DFT results

With DFT-PBEsol, we obtain for VTiK$_{4}$F$_{10}$ (space group C2/m) a calculated VBM–CBM gap of 0.00 eV.

With BEEF-vdW, we obtain for TiS$_{2}$ (space group R$\bar{3}$m) (at 1 gigapascals) a calculated VBM–CBM gap of 0.00 eV. When TiS2 (P-3m1) is measured, the band gap is 0.3 eV (give or take 0.1, an indirect gap, at an unstated temperature, by angle-resolved photoemission, on a nearly stoichiometric sample).

With r2SCAN+SOC, we obtain for CuIrTi$_{2}$Zr$_{2}$ (space group P4/mmm) a calculated VBM–CBM gap of 0.00 eV.

With rVV10, we obtain for C$_{6}$H$_{6}$BIO$_{2}$ (space group P$\bar{1}$) (at 1.5 gigapascals) a calculated VBM–CBM gap of 2.87 eV.

With DFT-r2SCAN, we obtain for ScSrS$_{2}$ (space group R$\bar{3}$m) (in the CaScS$_{2}$ lattice) a calculated VBM–CBM gap of 0.00 eV.

Calculations on Hg2Cd6S7Se (space group P3m1) with DFT-HSE06 yield a calculated VBM–CBM gap of 1.29 eV.

Calculations on MgGeZnSe$_{3}$ (space group P3m1) (at 1.5 gigapascals) with r2SCANh yield a calculated VBM–CBM gap of 0.59 eV.

Calculations on Al$_{2}$Ga$_{2}$PAs$_{3}$ (space group P3m1) (+2% [0001] uniaxial strain) with DFT-HSE06 yield a calculated VBM–CBM gap of 1.74 eV.

With DD-RSH-CAM, we obtain for CrBaO$_{4}$ (space group I4$_{1}$/a) (-1.5% [100] uniaxial strain) a calculated VBM–CBM gap of 5.55 eV. Measurements on unstrained CrBaO4 (Pnma) find a band gap of 2.63 eV.

With DFT-HSE06, we obtain for ScYSb (space group P4/nmm) a calculated VBM–CBM gap of 0.00 eV.

With DFT-HSE06, we obtain for WP2 (space group C2/m) (+1.12% shear strain between [010] and [100]) a calculated VBM–CBM gap of 0.00 eV. In the lab, unstrained WP2 (Cmc21) shows a band gap of 0 eV (a metal, no gap).

With DFT (LDA), we obtain for Y$_{3}$La$_{5}$Sb$_{8}$ (space group R$\bar{3}$m) (ε$_{biax}$ = +2.25% in the (0001) plane) a calculated VBM–CBM gap of 0.00 eV.

With SCAN, we obtain for Ga$_{4}$BSbAs$_{4}$ (space group Imm2) (remark: doubtful: the gap is so narrow that the bands may be crossed or inverted) a calculated VBM–CBM gap of 0.08 eV.

With HSE06+D3(BJ), we obtain for AsO (space group C2/c) (at 3 gigapascals) a calculated VBM–CBM gap of 2.12 eV.

With DSH, we obtain for Au$_{2}$NaK$_{3}$Sb$_{2}$ (space group Pm) a calculated VBM–CBM gap of 1.44 eV.

With DFT-HSE06, we obtain for AlZnNi$_{4}$Ti$_{2}$ (space group P$\bar{3}$m1) (-3.6% [1$\bar{1}$00] uniaxial strain) a calculated VBM–CBM gap of 0.00 eV.

With MGGAC, we obtain for rhombohedral AlBiO$_{3}$ (+2.4% [11$\bar{2}$0] uniaxial strain) a calculated VBM–CBM gap of 3.43 eV.

Calculations on Al$_{6}$Cu$_{3}$Ir (space group P3m1) with SCAN yield a calculated VBM–CBM gap of 0.00 eV.

With DFT-r2SCAN, we obtain for Cd4MnSe4Te (space group I-4) a calculated VBM–CBM gap of 0.92 eV.

Calculations on Al$_{2}$Rh$_{3}$Mo (space group P4/mmm) (uniaxial strain ∥ [001]: +1.5%, transverse dimensions constant) with DFT (LDA) yield a calculated VBM–CBM gap of 0.00 eV.

With DFT-HSE06, we obtain for Au$_{4}$Ti (space group I4/m) (ε$_{biax}$ = +2% in the (001) plane) a calculated VBM–CBM gap of 0.00 eV.

With M05, we obtain for CdB$_{2}$O$_{3}$F$_{2}$ (space group P31m) a calculated VBM–CBM gap of 6.20 eV.

With r2SCAN+rVV10, we obtain for Bi$_{3}$AsS$_{3}$Te$_{3}$ (space group Pm) a calculated VBM–CBM gap of 0.48 eV.

Calculations on Zn$_{2}$SnCdTe$_{4}$ (space group C2) with MN15 yield a calculated VBM–CBM gap of 1.93 eV.

With DFT-HSE06, we obtain for PtZnO$_{3}$ (space group Cmmm) a calculated VBM–CBM gap of 1.84 eV.

With DFT-HSE06, we obtain for GaMo$_{4}$Te$_{4}$Se$_{4}$ (space group F$\bar{4}$3m) (ε$_{biax}$ = -1.5% in the (001) plane) a calculated VBM–CBM gap of 0.00 eV.

Calculations on LiAg2PCl6 (space group R3) (-1% biaxial strain in the (0001) plane) with DFT (LDA) yield a calculated VBM–CBM gap of 2.75 eV.

Calculations on Ni$_{11}$Hf$_{9}$ (space group I4/m) (at 4 gigapascals) with DFT-HSE06 yield a calculated VBM–CBM gap of 0.00 eV.

With GW (G0W0 from r2SCAN), we obtain for X2-Sc$_{2}$SiO$_{5}$ a calculated VBM–CBM gap of 7.22 eV.

Calculations on C$_{2}$H$_{6}$Cl$_{5}$TaTe (space group Cmc2$_{1}$) (shear strain of +5.4% between the [010] and [001] directions) with r2SCAN+D3(BJ)-ATM+SOC yield a calculated VBM–CBM gap of 2.03 eV.

Calculations on Ba2SrFeO6 (space group I4/m) with DFT-HSE06 yield a calculated VBM–CBM gap of 0.00 eV.

With DFT-HSE06, we obtain for Ba4Mg3Zn (space group P4/mmm) (-1.2% biaxial strain in the (001) plane) a calculated VBM–CBM gap of 0.00 eV.